Computed values

lead hafnium titanium oxide (Pb₂HfTiO₆) (R3m), (112̄0) in-plane biaxial strain of +0.5% by DFT-PBEsol -> volume per atom 13 Å3/atom
CaCdAsI (Pmm2), +1% uniaxial strain along [001] by PBE+D4 -> volume per atom 38 Å3/atom
Sn₂Ge₃Pb₇ (P3m1) by DFT-PBEsol -> volume per atom 35 Å3/atom
hexagonal diamond Si, +1% uniaxial strain parallel to [11̄00] by PW91 -> volume per atom 21 Å3/atom [measured: unstrained Si (Fd-3m): volume = 20.02 Å³/atom (diffraction)]
scandium lutetium titanium oxide (ScLuTi₂O₆) (P3̄m1) by DFT-PBE -> volume per atom 12 Å3/atom
TiSiO₄ (Cmmm), (001) in-plane biaxial strain of +2% by DFT-PBEsol -> volume per atom 9 Å3/atom
ZrSi3O8 (C222) by DFT-PBEsol -> volume per atom 10 Å3/atom
hafnium zirconium oxide (HfZrO₄) (I4₁/a), (001) in-plane biaxial strain of +3% by DFT-PBEsol -> volume per atom 11 Å3/atom
BaCrSb2 (I4/mmm), -2.25% uniaxial strain along [001] by DFT-PBEsol -> volume per atom 28 Å3/atom
Nb₂CN (Imma) by DFT-PBEsol -> volume per atom 11 Å3/atom
Ba2SO (P4/mmm) by DFT-PBEsol -> volume per atom 27 Å3/atom
Ba3MgSn4O12 (Pmm2) by DFT-PBEsol -> volume per atom 14 Å3/atom
SnGe (R-3m) by GFN1-xTB (tight binding) -> volume per atom 28 Å3/atom
B₄P₂AsSb (Pmm2), -1% uniaxial strain parallel to [001] by DFT-r2SCAN -> volume per atom 14 Å3/atom
RuCoNi (Cm), +1.2% biaxial strain in the (100) plane by DFT-PBEsol -> volume per atom 12 Å3/atom
lead zinc iodide (PbZnI₄) (R3̄m) by DFT (LDA) -> volume per atom 34 Å3/atom
vanadium nickel silicide (VNi₃Si₈) (Cmmm) by DFT-PBEsol -> volume per atom 13 Å3/atom
hexagonal GaN, (112̄0) in-plane biaxial strain of +2.4% by DFT-r2SCAN -> volume per atom 12 Å3/atom [measured: unstrained GaN (P63mc): volume = 11.52 Å³/atom (diffraction)]
In₃Al₂As₂Sb₃ (R3m), (0001) in-plane biaxial strain of -1% by DFT-PBE -> volume per atom 31 Å3/atom
spiroffite-type Co₂Te₃O₈ by PBE+U -> volume per atom 15 Å3/atom
Mo₂SeTe₃ (P2₁/m) by rev-vdW-DF2 -> volume per atom 25 Å3/atom
indium gallium oxide (InGaO₃) (Cm) by PET-MAD-S 1.6 (machine-learned potential) -> volume per atom 12 Å3/atom [measured: InGaO3 (P63/mmc): volume = 11.42 Å³/atom (diffraction)]
Pb₃S₂Se (P3̄m1) by DFT-PBEsol -> volume per atom 27 Å3/atom
Al₅P₄Sb (Imm2) by PET-MAD-S 1.6 (machine-learned potential) -> volume per atom 22 Å3/atom